Computed values

| Compound | Space group | Case | Functional | Volume [A^3/atom] | lab value |
|---|---|---|---|---|---|
| ZnGeP2 | P-4m2 | - | PBEsol | 19.7 | ZnGeP2 (I-42d): volume 20.05 Å³/atom (diffraction) |
| GaLa3Zn2 | P4/mmm | +1.5% biaxial strain in the (100) plane | HSE06 | 27.4 | - |